## GeSi5 in Imm2
PET-OMAD-S (machine-learned potential) results
elastic-constant Debye temperature T_D: 496.7 K

## SC16 gallium arsenide, +0.75% (111) biaxial strain
GFN1-xTB (tight binding) results
frequency of the lowest Γ-point optical mode (negative values denote imaginary frequencies): 50.95 cm^-1

## yuanjiangite (AuSn), +1% axial strain along [0001] at fixed cross-section
GAM results
frequency of the lowest Γ-point optical mode (negative values denote imaginary frequencies): 47.82 cm^-1

## Cs₂BaH₄ in I4/mmm
WC results
directional harmonic mean hole mass ⟨1/m_h*⟩⁻¹: 0.960 m₀
shear modulus (VRH average): 7.87 GPa
Young's modulus (Voigt–Reuss–Hill average): 20.04 GPa
c11: 36.21 GPa
c12: 2.60 GPa

## Si₃CSn₂ in Imm2
PET-OMAD-S (machine-learned potential) results
compression modulus: 85 GPa

## monoclinic cobalt diarsenide, +1% axial strain along [010] at fixed cross-section
LC-ωPBE results
calculated lowest direct band-gap energy E_dir: 3.856 eV
experiment: unstrained CoAs2 (P21/c): band gap 0.35 eV (thermal gap, approximate)

## Sc₂FeRuIn₂ in Amm2, +3.6% strain applied along the [100] axis
optB86b-vdW results
V/N: 18 A^3/atom

## Ga₇P₃As₃Sb in R3m
PET-MAD-S 1.6 (machine-learned potential) results
formation energy per atom: -0.4 eV per atom

## GaPO4 in I-4, +1.5% uniaxial strain along [110]
r²SCAN results
V/N: 15 A^3/atom
experiment: unstrained GaPO4 (P3121): volume 12.60 Å³/atom (173 K, diffraction)

## 1T-SiTe2 in P-3m1, +2.4% biaxial strain in the (0001) plane
rVV10 results
V/N: 29 A^3/atom

## ZrRuI₆ in P31m
r2SCAN+rVV10 results
frequency of the lowest Γ-point optical mode (negative values denote imaginary frequencies): 37.45 cm^-1

## Ta₂V₃ in Fmmm, pressurized to 8 GPa
GAM results
V/N: 15 A^3/atom

## HgCdSTe in R3m
PET-MAD-S 1.6 (machine-learned potential) results
formation energy per atom: -0.4 eV per atom

## monoclinic CaSi₂O₅
AM05 results
V/N: 10 A^3/atom
experiment: volume 10.00 Å³/atom (diffraction)

## Sr₂SH₂ in P3̄m1
rSCAN results
directional harmonic mean hole mass ⟨1/m_h*⟩⁻¹: 0.584 m₀

## VCu in P4/mmm
WC results
calculated E_g: 0.0 eV

## Au₂SnSTe₂ in P3m1
optB88-vdW results
formation energy per atom: -0.1 eV per atom

## SrCaRuH₆ in F4̄3m
GGA-PBEsol results
average high-frequency dielectric constant: 4.656
directionally averaged long-wavelength refractive index: 2.158
birefringence (n_e − n_o): 0.000

## Bi₂O₃ (bismuth(III) oxide) in P4̄2₁c
r²SCAN results
calculated lowest direct band-gap energy E_dir: 2.093 eV
experiment: band gap 2.58 eV (β, tetragonal)

## InPS₄ in I4̄, +1.5% strain applied along the [001] axis
DFT-LDA results
V/N: 22 A^3/atom
experiment: unstrained InPS4 (I-4): volume 23.87 Å³/atom (diffraction)

## CsYCdBr6 in P312
HSE results
V/N: 41 A^3/atom

## Ti₄Si₂CN in P3̄m1
r2SCAN+SOC results
V/N: 13 A^3/atom

## Cd3HgSe4 in P-43m
r²SCAN results
V/N: 29 A^3/atom

## BiAlTe3 in P21/m, on the lattice of BiSbTe3
GGA-PBEsol results
calculated E_g: 0.4 eV

## Zn₂Ge₂Bi₃As in C2
GGA-PBEsol results
N(E) within ~0.2 eV of E_F: 0.082 states/eV per atom
shear modulus (VRH average): 21.14 GPa
Young's modulus (Voigt–Reuss–Hill average): 55.30 GPa
polycrystalline Poisson's ratio ν (Hill average): 0.308
longitudinal sound speed in the polycrystalline material: 3.283 km/s
transverse wave speed c_T in a polycrystalline solid: 1.728 km/s

## InGaAlAs₃ in Cm
PET-OMAD-S+D3(BJ) (machine-learned potential) results
V/N: 24 A^3/atom

## Au₃Al in Immm
GGA-PBEsol results
N(E) within ~0.2 eV of E_F: 0.228 states/eV per atom
average Fermi velocity: 9.659 10⁵ m/s
ħω_p (directional average): 6.566 eV
direction-averaged ρλ: 12.55 10⁻¹⁶ Ω m²

## RbBrF₆ (rubidium hexafluorobromate) in R3̄m, +3% (101̄0) biaxial strain, out-of-plane dimension fixed
r²SCAN results
strain energy E_s: 3.478 meV per atom
avg. in-plane stress (+ = tension): 1.004 GPa

## Ti₅VC₃ in P31m
PET-OMAD-S (machine-learned potential) results
formation energy per atom: -0.7 eV per atom

## ZrSiC₂ in P3m1, +2.4% (0001) biaxial strain
r2SCAN0 results
calculated lowest direct band-gap energy E_dir: 2.423 eV

## SrAgCu₂ in R3̄m
GGA-PBEsol results
direction-averaged ρλ: 13.24 10⁻¹⁶ Ω m²
resistivity–mean free path product in the basal plane: 11.08 10⁻¹⁶ Ω m²
bulk resistivity × MFP, c direction: 21.71 10⁻¹⁶ Ω m²
polycrystalline Poisson's ratio ν (Hill average): 0.334
longitudinal sound speed in the polycrystalline material: 3.643 km/s
transverse wave speed c_T in a polycrystalline solid: 1.818 km/s

## Y₂CuGa in Fm3̄m
r²SCAN results
N(E) within ~0.2 eV of E_F: 0.621 states/eV per atom
average Fermi velocity: 3.233 10⁵ m/s